HSE06+D3 predicts that Bi4Sb2Se3 (P-3m1) has a calculated band gap of 0.72 eV.
SevenNet-0 (machine-learned potential) predicts that Zr2SrKO6 (P4/mmm) has a formation energy of -2.83 eV per atom.
r2SCAN predicts that ordered Zn0.25Cd0.75SbP (P1) has a calculated band gap of 0.39 eV.
HSE06 gives MnSiO3 (R-3) (+0.8% biaxial strain in the (0001) plane) (remark: without LO-TO splitting) a highest zone-center phonon of 794 cm⁻¹.
SCAN gives BeK2Rb2P2 (R-3m) a hole mass (harmonic mean over directions) of 1.975 m_e.
r2SCAN predicts that Tl8PdNi3 (Pm-3m) has a volume of 22.4 Å³ per atom.
HSE06 predicts that KLaTi2O6 (Imm2) has a calculated band gap of 3.49 eV.
HSE06 gives In7Sb2 (P-31m) (remark: doubtful) a density of states within about 0.2 eV of the Fermi level of 0.418 states/eV per atom.
r2SCAN gives RuN2 (Pnnm) (+1.5% uniaxial strain along [001]) (remark: doubtful: the average over energy may be far from the value at the Fermi level itself, and can even change the other way) a density of states within about 0.2 eV of the Fermi level of 0.359 states/eV per atom.
mTASK predicts that TiZr2S3H3Br3 (Cm) has an electron effective mass of 1.83 electron masses.
PET-OMAD-S (machine-learned potential) gives Co2N (Pnnm) ((001) biaxial strain, ε = +1.6%) a lowest optical phonon at the zone centre (negative if imaginary) of 139.1 cm⁻¹.
SevenNet-0 (machine-learned potential) predicts that ZnSe (R3m) has a volume of 23.7 Å³ per atom. In experiments on ZnSe (F-43m), the volume is 22.55 Å³/atom (diffraction).
WC predicts that AlRbSbH (P3m1) has a calculated smallest direct gap of 1.681 eV.
LDA predicts that ordered MoS0.5SeTe0.5 (P3m1) (with the lattice vectors of Hf2SSe2Te) has a calculated band gap of 0.00 eV.
PBEsol gives AgVZr (P4/nmm) a resistivity from phonons at 300 K (in the basal plane) of 32.52 μΩ cm, a resistivity from phonons at 300 K (along c) of 60.21 μΩ cm, an electron-phonon coupling constant λ of 0.620 and an electrons' mean free path at 300 K of 4.074 nm.
WC gives TaTi (P2_1/m) a density of states within about 0.2 eV of the Fermi level of 1.454 states/eV per atom, a mean Fermi velocity of 2.728 10⁵ m/s, a Drude plasma energy (mean over directions) of 5.026 eV and a resistivity times mean free path, ρλ (mean over directions) of 7.105 10⁻¹⁶ Ω m².
PET-MAD-S 1.6 (machine-learned potential) predicts that Hg2Tl4ClF3 (C222) has a volume of 27.5 Å³ per atom.
r2SCAN predicts that RhRb3H6 (Fm-3m) (-1.6% [110] uniaxial strain) (remark: without LO-TO splitting) has a highest zone-center phonon of 1942 cm⁻¹.
PET-MAD-S 1.6+D3(BJ) (machine-learned potential) gives ordered Sb2S1.5Se0.5Te (R3m) (+5.4% shear, axes [11-20] and [1-100]) an energy relative to the unstrained cell of 6.590 meV/atom and a shear stress of 1.382 GPa.
evGW@r2SCAN predicts that CsK2BiF6 (R3) (at 3 GPa) has a calculated band gap of 8.68 eV.
HSE06 predicts that PdZr2As3 (P-4m2) has a density of states within about 0.4 eV of the Fermi level of 0.328 states/eV per atom.
PET-OMat-S (machine-learned potential) gives rhombohedral LaGaO3 (R-3c) (+3.6% uniaxial strain along [1-100], other dimensions held) an energy relative to the unstrained cell of 12.17 meV/atom and a uniaxial stress, positive in tension of 8.417 GPa.
r2SCAN predicts that Zn2MgS3 (Pmn2_1) has a lattice constant a of 3.869 Å, a lattice constant b of 11.67 Å, a lattice constant c of 5.465 Å, a density of 3.382 g/cm³ and a mean distance to the nearest neighbour of 2.351 Å.
MACE-MPA-0 (machine-learned potential) gives ordered In0.25Ga0.25Al0.5Sb (Cm) a bulk modulus of 48 GPa.